Computed values

Within PBE, ZrNb2V3N6 (space group P3m1) is found to have a volume of 9.9 Å³ per atom.

nitratine (NaNO3) was studied in RPBE, where its volume equals 14.4 Å³ per atom. Experiment gives it a volume of 12.69 Å³/atom (diffraction).

α-BiI (space group C2/m) was studied in PBE+D3(BJ), where its volume equals 39.1 Å³ per atom. Measurements on it find a volume of 39.31 Å³/atom (diffraction).

ordered Mg0.5Zn0.5O (space group P3m1) (under biaxial strain of -2% in the (0001) plane) was studied in LDA, where its volume equals 11.4 Å³ per atom.

cubic BaTiO3 (under biaxial strain of -3% in the (001) plane) was studied in rigid-ion Morse (force field), where its volume equals 12.5 Å³ per atom. Experiment gives unstrained BaTiO3 (Pm-3m) a volume of 12.86 Å³/atom (diffraction).

Within PBEsol, Na6CO (space group P-6m2) is found to have a volume of 17.8 Å³ per atom.

CsCrP2Se7 (space group C2) was studied in PBE, where its volume equals 31.8 Å³ per atom.

Within PBE, ScPb2SbO6 (space group Imm2) is found to have a volume of 13.9 Å³ per atom.

Within CHGNet 0.3.0 (machine-learned potential), hexagonal close-packed Tc (P = 20 GPa) is found to have a volume of 13.8 Å³ per atom. In experiments on Tc (P63/mmc) at ambient pressure, the volume is 14.30 Å³/atom (diffraction).

Within EAM (force field), TaCu (space group R-3m) is found to have a volume of 14.3 Å³ per atom.

Within PBEsol, ordered In0.875Al0.125P0.875As0.125 (space group Pm) is found to have a volume of 25.0 Å³ per atom.

ordered Mg0.25Cd0.25Zn0.5Se (space group Amm2) was studied in SevenNet-l3i5 (machine-learned potential), where its volume equals 27.3 Å³ per atom.

Within revTPSS, TaNbTiN3 (space group P-6m2) is found to have a volume of 10.4 Å³ per atom.

Within PET-OMat-S (machine-learned potential), Rh5B4 (space group P63/mmc) (at 20 GPa) is found to have a volume of 10.2 Å³ per atom. As measured, Rh5B4 (P63/mmc) at ambient pressure has a volume of 10.72 Å³/atom (diffraction).

ε-Fe2N-type W2C was studied in r2SCAN, where its volume equals 12.5 Å³ per atom.

Within r2SCAN, Ti3NbSi2C2 (space group Pmmm) (P = 16 GPa) is found to have a volume of 12.1 Å³ per atom.

Sr2Pt2Cd (space group Immm) was studied in PET-OMAD-S (machine-learned potential), where its volume equals 24.1 Å³ per atom. Experiment gives it a volume of 24.86 Å³/atom (293 K, diffraction).

Within PBEsol, YCo2Ge2 (space group I4/mmm) is found to have a volume of 15.2 Å³ per atom.

Within r2SCAN, Zr3V2N5 (space group Immm) is found to have a volume of 11.2 Å³ per atom.

cubic SrHfO3 (P = 9 GPa) was studied in BLYP, where its volume equals 13.8 Å³ per atom.

CsCoNiF6 (space group Imma) was studied in PBE+U, where its volume equals 15.7 Å³ per atom.

Within SevenNet-0 (machine-learned potential), Ga4P2AsSb (space group Amm2) (-1.5% uniaxial strain along [100]) is found to have a volume of 23.2 Å³ per atom.

Ti2Nb3VN6 (space group Cm) was studied in PET-OMat-S (machine-learned potential), where its volume equals 10.3 Å³ per atom.

Within CHGNet 0.3.0 (machine-learned potential), oxyvanite (V3O5) is found to have a volume of 10.8 Å³ per atom. Experimentally, it has a volume of 10.17 Å³/atom (diffraction).

Within rev-vdW-DF2, NbNBr (space group P3m1) is found to have a volume of 17.9 Å³ per atom.

WMoNi5Ir (space group Amm2) was studied in PET-OMat-S (machine-learned potential), where its volume equals 12.4 Å³ per atom.

rock salt AlN was studied in PET-MAD-S 1.6+D3(BJ) (machine-learned potential), where its volume equals 8.1 Å³ per atom. Experiment gives AlN (P63mc) a volume of 10.43 Å³/atom (diffraction).

alpha-CsSnI3 (space group Pm-3m) (ε_[001] = -1%, uniaxial) was studied in PBEsol, where its volume equals 46.3 Å³ per atom. Experimentally, unstrained CsSnI3 (Pnma) has a volume of 43.59 Å³/atom (300 K, diffraction).

Within SevenNet-l3i5 (machine-learned potential), Cs4NbPtF12 (space group P-3m1) is found to have a volume of 21.9 Å³ per atom.

TiS2 (space group P-3m1) was studied in PBE+D3(BJ), where its volume equals 18.0 Å³ per atom. When it is measured, the volume is 19.14 Å³/atom (diffraction).

Within PBEsol, ordered In0.75Ga0.25S (space group I-42m) is found to have a volume of 23.2 Å³ per atom.

γ-InSe (space group R3m) (+2% uniaxial strain along [0001]) was studied in PET-OMat-S+D3(BJ) (machine-learned potential), where its volume equals 29.7 Å³ per atom.